Compound; Space group; System; Functional; Remark; Result; experimental value
MgIr2Si (110); Fm-3m, cubic; t_film = 4.2 Å; optB88-vdW; -; average DOS within approximately ±0.2 eV of the Fermi level 0.732 states/eV per atom; -
Li3FeCo2O6; C2/m, monoclinic; neutral V_O (next to 1 Co, 2 Fe and 3 Li), vs. pure elements, 36 atoms/cell; DFT (PBEsol); -; defect formation energy 3.18 eV; -
ThPd2Si2; -; slab model of the (100) surface, thickness ~10 Å, Mn replacing the outermost Pd atoms; DFT (PBEsol); -; work function 4.00 eV; -
GeSc2Te4 (100); I-4m2, tetragonal; t_film = 5.9 Å; PET-OMAD-S (machine-learned potential); -; surface energy 0.24 J/m²; -
Ta2O5; Cmmm; -; MACE-MPA-0+D3(BJ) (machine-learned potential); -; ΔEf -3.02 eV atom⁻¹; Ta2O5 (phase not stated): formation enthalpy -2040 kJ/mol (298 K)
Ga (gallium); Cmce, orthorhombic; (100) face, t_film = 4.5 Å; BLYP; -; theoretical bandgap energy 0.00 eV; bulk Ga (Cmce): band gap 0 eV (a metal, no gap)
InGa3Sb3As; Amm2, orthorhombic; -; DFT (r2SCAN); -; "cell length a 4.333 Å; b lattice parameter 8.683 Å; c 12.30 Å; density 5.483 g/cm^3; mean nearest-neighbour distance 2.620 Å; average distance d_avg from In to the 4 nearest atoms 2.741 Å"; -
LaHg2 (11-20); P6/mmm, hexagonal; t_film = 12.5 Å; DFT (PBEsol); -; work function 3.92 eV; -
Sr2TiNbO6; P4/mmm, tetragonal; -; DFT (PBE); -; volume per atom 12.8 Å³ per atom; -
SrPt2; Fd-3m; Zr substituting for Sr, 1 in 8; DFT (PBE); -; substitution energy E_sub 0.91 eV; -
hexagonal cadmium sulfide (10-10); -; t_film = 7.3 Å; HSE06@PBE; -; electron affinity χ 4.15 eV; CdS (P63mc): electron affinity 4.5 eV (approximate value)
Pb4S3Se; R-3m, rhombohedral; neutral V_Se, 32-site supercell; DFT (LDA); doubtful; total spin magnetic moment of the cell 0.005 μB; -
SnSi4C5; I-4m2; neutral Sn interstitial, 50-atom cell; DFT (PBEsol); -; maximum host-atom displacement 1.181 Å; -
orthorhombic germanium monosulfide; -; ultrathin sheet, 3 layers thick; DFT (r2SCAN); -; CBM effective mass 1.56 m₀; -
LaSeBr; Pnma; S substituting for Br, 12.5% S; optB86b-vdW; -; "theoretical maximum gap around the Fermi energy 1.455 eV; theoretical energy separation between the highest filled and lowest empty states 0.000 eV"; -
rock salt magnesium sulfide (001); -; t_film = 15.5 Å; DFT (r2SCAN); -; surface energy 0.50 J/m²; -